crystal; space group; system; theory; remark; result; lab value
Sc5In3N8; Pmmm; neutral Sc vacancy (site 1 of 2), 32-atom cell, from the pure elements; HSE06 hybrid DFT; doubtful: it includes the strain energy of another functional's geometry; formation energy 11.01 eV; -
MgCu2I4; I-42m; -; PET-MAD-S 1.6 (machine-learned potential); -; "elastic constant C44 14.18 GPa; Poisson's ratio (Hill average) 0.296; longitudinal speed of sound in a polycrystal 2.737 km/s; transverse speed of sound in a polycrystal 1.474 km/s; elastic Debye temperature 153.8 K"; -
Sc2ZrPd3; P4/mmm; neutral B interstitial, 24-atom cell; DFT (PBEsol); -; density of states within about 0.4 eV of the Fermi level 0.680 states/eV per atom; -
B2 PdCu; Pm-3m; -; EAM (force field); -; volume 13.7 Å³/atom; volume 13.34 Å³/atom (diffraction)
(110) PdNiZnIn surface; F4̄3m, #216; 10.9 Å thick; GAM; -; work function 4.40 eV; -
ordered MoS₀.₅Se₁.₂₅Te₀.₂₅; Pm, #6; -; r2SCAN+D3(BJ); -; "lattice constant a 5.703 Å; lattice constant b 3.295 Å; lattice constant c 13.08 Å"; -
ZrSnS₂Se₂; P3̄m1, #164; substitutional Sb impurity at the Sn site, site fraction 1/4; HSE06+D3(BJ); doubtful: it includes the strain energy of another functional's geometry; substitution energy 1.32 eV; -
(110) BeCd₂O₃ surface; Cmc2₁, #36; 15.0 Å thick; HSE06 hybrid DFT; -; ionization energy 6.12 eV; -
RhAl3; P42/mnm; Ge substituting for Al (2-fold site), 1 in 24; HISS; -; density of states within about 0.4 eV of the Fermi level 0.166 states/eV per atom; -
InTeI; C2/m; neutral Te-on-I antisite, 36-atom cell; r2SCAN+D3(BJ)-ATM; -; "net spin moment of the cell 1 μB; largest spin moment on one atom 0.497 μB"; -
AuInSb; P3m1, #156; neutral Au-site vacancy, cell size N_atoms = 27; DFT-LDA; -; density of states within about 0.4 eV of the Fermi level 0.501 states/eV per atom; -
Na₂CrF₄; P2₁/c, #14; substitutional Br impurity at the F site (3-fold site), site fraction 1/16; PBEsol+DMFT; -; "largest lasting moment of a d shell in the paramagnet 3.933 μB; largest instantaneous moment of a d shell 3.966 μB"; -
Pt₂Ni₂Cu₅Al; C2, #5; substitutional Au impurity at the Cu site (next to 2 Al, 6 Cu, 2 Ni and 2 Pt), site fraction 1/15; DFT (PBEsol); -; substitution energy 0.17 eV; -
La₂Ag₃CuSn₄; P4̄m2, #115; neutral Ag-on-Sn antisite defect (site 2 of 3), 30-atom simulation cell, with respect to the elemental phases; HSE06 hybrid DFT; doubtful: it includes the strain energy of another functional's geometry; formation energy 0.30 eV; -
cubic perovskite BaNbO₃; -; -; HSE06 hybrid DFT; -; density of states within about 0.4 eV of the Fermi level 0.213 states/eV per atom; -
LaIrIn₂; Cmcm, #63; -; DFT-LDA; -; density of states within about 0.2 eV of the Fermi level 0.526 states/eV per atom; -
(001) CaGeO₃ surface; C2/c, #15; 8.0 Å thick; DFT (PBEsol); -; ionization energy 5.80 eV; -
(010) ordered Cd₀.₈Hg₀.₂S₀.₈Se₀.₂ surface; Imm2, #44; 8.3 Å thick; DFT (PBEsol); -; ionization energy 5.64 eV; -
KThCuS₃; Cmcm, #63; neutral S-site vacancy (6-fold site), 36-atom simulation cell, with respect to the elemental phases; SevenNet-0+D3(BJ) (machine-learned potential); -; formation energy 3.11 eV; -
BaInTaO5; C2/c; (110) surface, 11.0 Å film; r2SCAN meta-GGA; -; ionization energy 5.50 eV; -
HgZnS2; Pna21; (010) surface, 11.9 Å film; DFT (PBEsol); -; ionization energy 5.85 eV; -
NbVW₂; F4̄3m, #216; substitutional Ti impurity at the vanadium site, site fraction 1/8; HISS; -; density of states within about 0.4 eV of the Fermi level 0.746 states/eV per atom; -
V3S4; C2/m; -; MS-PBEl; doubtful: it includes the strain energy of another functional's geometry; formation energy -1.02 eV/atom; -
Bi6Se4S2Te3; Cm; -; DFT-LDA; -; mean electron effective mass 0.14 m_e; -
In₂AlAs₃; P6₃mc, #186; substitutional Sn impurity at the In site (site 1 of 2), site fraction 1/16; DFT-LDA; doubtful: it includes the strain energy of another functional's geometry; substitution energy 0.74 eV; -
RbPbTlBr₆; P312, #149; -; r2SCAN meta-GGA; -; volume 40.4 Å³/atom; -
LaHI₂; -; neutral La-site vacancy in a sheet, cell size N_atoms = 64; r2SCAN meta-GGA; -; ionization energy 6.50 eV; -
W₃VS₅Se₃; P3m1, #156; neutral S-site vacancy (site 5 of 5), cell size N_atoms = 36; r2SCAN meta-GGA; -; "density of states within about 0.4 eV of the Fermi level 0.122 states/eV per atom; spin polarisation near the Fermi level -34.54 %; net spin moment of the cell 2.88 μB; largest spin moment on one atom 0.962 μB"; -
Ba₃Sc₂Cu₂O₅S₂; I4/mmm, #139; neutral Sc-on-Cu antisite defect, 28-atom simulation cell, with respect to the elemental phases; MACE-MPA-0 (machine-learned potential); -; formation energy -1.13 eV; -
SnSi₅; Cmc2₁, #36; neutral Sn-site vacancy, cell size N_atoms = 36; DFT (PBEsol); -; density of states within about 0.4 eV of the Fermi level 0.173 states/eV per atom; -
Sc2InN; Cmcm; (001) surface, 4.5 Å film; HSE06 hybrid DFT; -; work function 3.12 eV; -
Cr₃Fe₂Al₆; Immm, #71; -; DFT (PBEsol); doubtful: the cell and its end members may not have kept one structure; energy of mixing from Fe5Al6 and Cr5Al6 in the Immm structure 18.62 meV/atom; -